Calculated properties

## CoPt3 in I4/mmm
MS-PBEl results
density of states within about 0.2 eV of the Fermi level: 1.109 states/eV per atom
mean Fermi velocity: 2.900 10⁵ m/s
spin polarisation near the Fermi level: 0.00 %
largest spin moment on one atom: 2.095 μB
experiment: CoPt3 (Pm-3m): ordered moment 1.64 μB (for Co, polarized neutron diffraction)

## BaMoSbO6 in P312
r2SCAN meta-GGA results
density of states within about 0.2 eV of the Fermi level: 0.288 states/eV per atom

## orthorhombic Al2Ni2PdCu in #38
v2-sregTM results
density of states within about 0.2 eV of the Fermi level: 0.467 states/eV per atom

## orthorhombic Co2Rh3V3 in #71, P = 12 GPa
DFT (PBEsol) results
density of states within about 0.2 eV of the Fermi level: 1.102 states/eV per atom
spin polarisation near the Fermi level: -0.13 %
largest spin moment on one atom: 0.266 μB

## Ta3Ti3Ir2 in R32
HISS results
density of states within about 0.2 eV of the Fermi level: 0.506 states/eV per atom

## tetragonal Al5Co2Hf in #139
DFT (PBEsol) results
density of states within about 0.2 eV of the Fermi level: 0.464 states/eV per atom

## Ti3GeO in Pm-3m, on the lattice of Ti3PbO
HSE06 hybrid DFT results
density of states within about 0.2 eV of the Fermi level: 0.432 states/eV per atom
spin polarisation near the Fermi level: 0.92 %
largest spin moment on one atom: 1.101 μB

## BaIrO3 in P63/mmc
r²SCAN+rVV10 results
density of states within about 0.2 eV of the Fermi level: 0.462 states/eV per atom

## post-perovskite Fe2O3 in #63, biaxially strained by +2.4% in the (010) plane
DFT-LDA results
density of states within about 0.2 eV of the Fermi level: 1.128 states/eV per atom
spin polarisation near the Fermi level: -38.09 %
largest spin moment on one atom: 3.691 μB
experiment: unstrained Fe2O3 (R-3c): ordered moment 4.6 μB (for Fe)

## 4H hexagonal Ag, uniaxial [0001] strain of -3%
SCC-DFTB (tight binding) results
density of states within about 0.2 eV of the Fermi level: 0.345 states/eV per atom
mean Fermi velocity: 11.37 10⁵ m/s

## cubic Mn4C in #221, constrained to the Mn4N lattice
r²SCAN+rVV10 results
density of states within about 0.2 eV of the Fermi level: 0.913 states/eV per atom
spin polarisation near the Fermi level: -19.22 %
largest spin moment on one atom: 4.034 μB

## B20 CrGe in #198, moments at tetrahedral angles
optB86b-vdW results
density of states within about 0.2 eV of the Fermi level: 1.244 states/eV per atom
largest spin moment on one atom: 0.573 μB
energy relative to the parallel start: 16.39 meV per Cr atom

## YPt2Ni in P4/mmm
DFT (PBEsol) results
density of states within about 0.2 eV of the Fermi level: 0.790 states/eV per atom
mean Fermi velocity: 3.171 10⁵ m/s
spin polarisation near the Fermi level: -32.29 %
shear modulus (Hill average): 79.99 GPa
Young's modulus (Hill average): 208.6 GPa
elastic constant C11: 253.1 GPa

## monoclinic AsSb in #12
PBEsol+D3(BJ) results
density of states within about 0.2 eV of the Fermi level: 0.087 states/eV per atom

## orthorhombic CuCaO2 in #65, uniaxial strain ∥ [001]: +1.5%, transverse dimensions constant
r²SCAN+D3(BJ) results
density of states within about 0.2 eV of the Fermi level: 0.272 states/eV per atom

## MoCoIrGe in F-43m
DFT-LDA results
density of states within about 0.2 eV of the Fermi level: 0.754 states/eV per atom
mean Fermi velocity: 2.322 10⁵ m/s